trigonal In$_2$GaSeS$_3$ (#156), at 6 GPa; PBE+D3(BJ); volume change: -10.88 %
InAl2N3 (Cmc21), -1% biaxial strain in the (001) plane; PBE0@PBE; calculated band gap: 4.2 eV
tetragonal SnSiO$_4$ (#113); GGA-PBEsol; B$_0$: 229 GPa
Ga2AlPAs2 (Imm2), -0.5% biaxial strain in the (001) plane; HSE06@PBE; calculated band gap: 1.9 eV
monoclinic Co$_2$PtNiSi$_4$ (#6), -3% biaxial strain in the (001) plane; WC; electronic DOS in a window of about ±0.2 eV centered on the Fermi energy: 0.254 states/eV per atom
monoclinic LaYTa$_2$O$_8$ (#5), -2.4% biaxial strain in the (100) plane; GGA-PBEsol; cell volume per atom: 12 Å3/atom
AlB2-type scandium diboride, +2% uniaxial strain along [11-20]; GGA-PBEsol (remark: without LO-TO splitting); ω$_{max}$(Γ): 772 cm-1
monoclinic SnGeSi (#12), +1% biaxial strain in the (001) plane, other dimensions held; GFN1-xTB (tight binding); E$_{strain}$: 2.347 meV per atom; mean in-plane stress (negative in compression): 1.483 GPa
trigonal Li$_2$AlGa$_2$As (#156), -1.5% biaxial strain in the (10-10) plane; PET-OMat-S (machine-learned potential); E$_{strain}$: 2.205 meV per atom; mean in-plane stress (negative in compression): -1.346 GPa
CoSO4 (Cmcm), -2.4% biaxial strain in the (100) plane; r²SCAN; magnetic moment per atom: 0.5 Bohr magnetons per atom
trigonal Ru$_2$Ni (#164); r²SCAN; calculated density: 11.31 g/cm^3; mean nearest-neighbour (NN) spacing: 2.602 angstrom; a: 2.644 angstrom; c: 6.328 angstrom; average of the 12 shortest interatomic distances from the Ru site: 2.624 angstrom
Mn3Ga (Pm-3n); SevenNet-l3i5 (machine-learned potential) (remark: not the ground state); min. optical phonon freq. at Γ (imag. as negative): 105.0 cm-1
rhombohedral RuMoN$_2$ (#166); r²SCAN; a: 3.183 angstrom; c: 13.52 angstrom; calculated density: 9.451 g/cm^3; mean nearest-neighbour (NN) spacing: 2.148 angstrom; shortest center-to-vertex distance in the Ru coordination polyhedron: 2.140 angstrom; maximum first-shell bond length around ruthenium: 2.140 angstrom
hexagonal Ir$_{11}$Ni (#187), at 2 GPa; r²SCAN; calculated band gap: 0.0 eV
GeSi3 (Fmm2), -1.5% uniaxial strain along [001]; GGA-PBE; E$_{strain}$: 1.487 meV per atom; σ (uniaxial, tension positive): -1.399 GPa
hexagonal HfTiN$_2$ (#187); optB88-vdW (remark: doubtful); ⟨v$_F$⟩: 4.017 10⁵ m/s
monoclinic Au$_2$PdInSn$_4$ (#10), -0.75% biaxial strain in the (001) plane; r²SCAN; a: 5.547 angstrom; lattice parameter b: 4.336 angstrom; c: 7.858 angstrom; calculated density: 9.584 g/cm^3; mean nearest-neighbour (NN) spacing: 2.751 angstrom; shortest center-to-vertex distance in the Pd coordination polyhedron: 2.715 angstrom
MnCoPd2 (Pmmm); revPBE; electronic DOS in a window of about ±0.2 eV centered on the Fermi energy: 0.805 states/eV per atom; ⟨v$_F$⟩: 3.134 10⁵ m/s; spin polarisation near the Fermi level: -62.53 %; maximum atom-resolved spin moment: 3.650 μ_B
SnSi5 (Cmc21); SevenNet-l3i5 (machine-learned potential); cell volume per atom: 24 Å3/atom
trigonal Ga$_2$NP (#156), -1.5% biaxial strain in the (0001) plane; PBE+D4; cell volume per atom: 15 Å3/atom
orthorhombic SnSi$_3$Ge$_4$ (#38), +2.4% biaxial strain in the (010) plane; HSE; calculated smallest valence-to-conduction band gap at the same k-point: 0.309 eV
tetragonal SnPb$_2$Ge$_3$ (#119), +4.5% uniaxial strain along [100], other dimensions held; GGA-PBEsol; electronic DOS in a window of about ±0.2 eV centered on the Fermi energy: 0.157 states/eV per atom; E$_{strain}$: 13.60 meV per atom; σ (uniaxial, tension positive): 3.194 GPa
trigonal GeBi$_2$Sb$_2$Te$_7$ (#164), +0.5% biaxial strain in the (0001) plane; rev-vdW-DF2; lattice strain Δd/d$_0$ of the (0001) planes: -0.581 %
ZrOHCl (Pmm2); BLYP; electronic DOS in a window of about ±0.2 eV centered on the Fermi energy: 0.683 states/eV per atom; ⟨v$_F$⟩: 1.936 10⁵ m/s
trigonal CoBr$_2$ (cobaltous bromide) (#164); r2SCAN+rVV10; cell volume per atom: 24 Å3/atom
hexagonal Ti (titanium) (#191), +1.6% biaxial strain in the (11-20) plane, other dimensions held; GGA-PBEsol; electronic DOS in a window of about ±0.2 eV centered on the Fermi energy: 1.000 states/eV per atom; E$_{strain}$: 7.162 meV per atom; mean in-plane stress (negative in compression): 4.373 GPa
hexagonal HfMn$_2$ (#194), -2% biaxial strain in the (11-20) plane; PET-MAD-S 1.6 (machine-learned potential); cell volume per atom: 14 Å3/atom; vs measured: unstrained HfMn2 (P63/mmc): volume 14.79 Å³/atom (diffraction)
SrPbTi2O6 (P4/mmm), P4/mmm order with 67% unlike pairs; GGA-PBE; cell volume per atom: 12 Å3/atom
SnSSe, sheet; PBE+rVV10L; CBM depth below vacuum: 5.3 eV
tetragonal AgScV$_2$O$_6$ (#123); GGA-PBEsol; calculated density: 5.618 g/cm^3; mean nearest-neighbour (NN) spacing: 2.007 angstrom; a: 3.737 angstrom; c: 7.421 angstrom; average of the 12 shortest interatomic distances from the Sc site: 2.531 angstrom
Sn$_2$Ge$_2$SeTe$_3$, sheet, -0.8% biaxial strain in its plane; HSE03 (remark: doubtful: the step to a band edge, which was taken from another method's bands, may not hold here); calculated smallest valence-to-conduction band gap at the same k-point: 0.421 eV
cubic LiRhSc$_2$ (#225); r²SCAN; B$_0$: 90 GPa